First-principles data

Task: estimate the r²SCAN result for melilite-type Ba2ZnGe2O7 (remark: without LO-TO splitting).
Answer: highest phonon wavenumber at q = 0 (without LO–TO splitting) 837 cm-1

Task: estimate the r2SCAN+U result for Co3 Cr4 O24 P6 in P-1, No. 2 (remark: without LO-TO splitting).
Answer: highest phonon wavenumber at q = 0 (without LO–TO splitting) 1237 cm-1

Q: What does r2SCAN+rVV10 give for Cl4 Y1 in C2/m, No. 12 (remark: without LO-TO splitting)?
A: The highest phonon wavenumber at q = 0 (without LO–TO splitting) is 534 cm-1.

Q: What does r²SCAN give for CaAu2S2 in I41/amd (remark: without LO-TO splitting)?
A: The highest phonon wavenumber at q = 0 (without LO–TO splitting) is 373 cm-1.

Q: What does r2SCAN+rVV10 give for Ag1 Ba1 S2 Se1 Y1 in Cmcm, No. 63 (remark: without LO-TO splitting)?
A: The highest phonon wavenumber at q = 0 (without LO–TO splitting) is 278 cm-1.

Q: What does r2SCAN+rVV10 give for 1T-titanium(IV) sulfide (remark: without LO-TO splitting)?
A: The highest phonon wavenumber at q = 0 (without LO–TO splitting) is 377 cm-1.

Task: estimate the r²SCAN result for C1 N7 Ta8 in Fm-3m, No. 225 (remark: has imaginary modes; without LO-TO splitting).
Answer: highest phonon wavenumber at q = 0 (without LO–TO splitting) 703 cm-1

Task: estimate the r2SCAN+rVV10 result for ε-indium(II) selenide (remark: without LO-TO splitting).
Answer: highest phonon wavenumber at q = 0 (without LO–TO splitting) 228 cm-1
Measurements on InSe (P-6m2) find a highest zone-centre phonon of 226 cm⁻¹ (Raman scattering).

Q: What does r2SCAN+rVV10 give for Hg1 Mg1 Se2 in I-42d, No. 122 (remark: without LO-TO splitting)?
A: The highest phonon wavenumber at q = 0 (without LO–TO splitting) is 295 cm-1.

Task: estimate the r²SCAN result for inverse perovskite Ca3SnO (remark: without LO-TO splitting).
Answer: highest phonon wavenumber at q = 0 (without LO–TO splitting) 298 cm-1

Task: estimate the r2SCAN+rVV10 result for P2 Se6 Si1 in R3, No. 146 (remark: without LO-TO splitting).
Answer: highest phonon wavenumber at q = 0 (without LO–TO splitting) 496 cm-1

Task: estimate the r2SCAN+U result for NaCrF4 in P21/c (remark: without LO-TO splitting).
Answer: highest phonon wavenumber at q = 0 (without LO–TO splitting) 629 cm-1

Task: estimate the r²SCAN result for AgCu2MnS4 in I-42m (remark: without LO-TO splitting).
Answer: highest phonon wavenumber at q = 0 (without LO–TO splitting) 357 cm-1

Task: estimate the r2SCAN+rVV10 result for N1 Sb1 Sr3 in P6_3/mmc, No. 194 (remark: without LO-TO splitting).
Answer: highest phonon wavenumber at q = 0 (without LO–TO splitting) 541 cm-1

Q: What does r²SCAN give for Ag4 O4 S1 Te1 in P2_13, No. 198 (remark: without LO-TO splitting)?
A: The highest phonon wavenumber at q = 0 (without LO–TO splitting) is 1127 cm-1.

Q: What does r²SCAN give for RbAg3Se2 in C2/m (remark: without LO-TO splitting)?
A: The highest phonon wavenumber at q = 0 (without LO–TO splitting) is 170 cm-1.

Task: estimate the r²SCAN result for Al2 Au2 Ce1 in P4/nmm, No. 129 (remark: without LO-TO splitting).
Answer: highest phonon wavenumber at q = 0 (without LO–TO splitting) 321 cm-1

Q: What does r²SCAN give for CuInAl4S8 in R3m (remark: without LO-TO splitting)?
A: The highest phonon wavenumber at q = 0 (without LO–TO splitting) is 427 cm-1.

Task: estimate the r2SCAN+rVV10 result for In3HfF7 in Cm (remark: has imaginary modes; without LO-TO splitting).
Answer: highest phonon wavenumber at q = 0 (without LO–TO splitting) 586 cm-1

Q: What does r2SCAN+rVV10 give for Ag2 Ba1 Se1 Si1 Te3 in Cm, No. 8 (remark: without LO-TO splitting)?
A: The highest phonon wavenumber at q = 0 (without LO–TO splitting) is 400 cm-1.

Q: What does r²SCAN give for BaSiN2 in Cmce (remark: without LO-TO splitting)?
A: The highest phonon wavenumber at q = 0 (without LO–TO splitting) is 1077 cm-1.

Q: What does r²SCAN give for Ba2 F2 Fe2 O1 S2 in I4/mmm, No. 139 (remark: without LO-TO splitting)?
A: The highest phonon wavenumber at q = 0 (without LO–TO splitting) is 402 cm-1.

Q: What does r²SCAN give for B3 Ca4 Dy1 O10 in Cm, No. 8 (remark: without LO-TO splitting)?
A: The highest phonon wavenumber at q = 0 (without LO–TO splitting) is 1356 cm-1.

Q: What does r2SCAN+U give for Cr1 Ir1 La1 O6 in P-31c, No. 163 (remark: without LO-TO splitting)?
A: The highest phonon wavenumber at q = 0 (without LO–TO splitting) is 712 cm-1.

Task: estimate the r2SCAN+rVV10 result for diindium triselenide in Imm2, No. 44 (remark: without LO-TO splitting).
Answer: highest phonon wavenumber at q = 0 (without LO–TO splitting) 234 cm-1
Measurements on In2Se3 (3-layer polytype, R3m) find a highest zone-centre phonon of 247.5 cm⁻¹ (powder, Raman).

Q: What does r²SCAN give for Ca2 O5 Sn1 Zn1 in Cmc2_1, No. 36 (remark: without LO-TO splitting)?
A: The highest phonon wavenumber at q = 0 (without LO–TO splitting) is 664 cm-1.

Task: estimate the r²SCAN result for Be1 In2 S4 in I-42m, No. 121 (remark: without LO-TO splitting).
Answer: highest phonon wavenumber at q = 0 (without LO–TO splitting) 533 cm-1

Task: estimate the r²SCAN result for Fe1 P1 S1 in P2_1/c, No. 14 (remark: without LO-TO splitting).
Answer: highest phonon wavenumber at q = 0 (without LO–TO splitting) 482 cm-1

Q: What does r2SCAN+rVV10 give for Ga1 La1 Se2 in Cm, No. 8 (remark: without LO-TO splitting)?
A: The highest phonon wavenumber at q = 0 (without LO–TO splitting) is 232 cm-1.

Task: estimate the r2SCAN+rVV10 result for Mo1 S6 Se2 W3 in P-6m2, No. 187 (remark: without LO-TO splitting).
Answer: highest phonon wavenumber at q = 0 (without LO–TO splitting) 468 cm-1

Task: estimate the r²SCAN result for As1 K1 Li2 in Pmmn, No. 59 (remark: without LO-TO splitting).
Answer: highest phonon wavenumber at q = 0 (without LO–TO splitting) 449 cm-1

Q: What does r²SCAN give for Cu3 La1 O12 Ru4 in Im-3, No. 204 (remark: without LO-TO splitting)?
A: The highest phonon wavenumber at q = 0 (without LO–TO splitting) is 587 cm-1.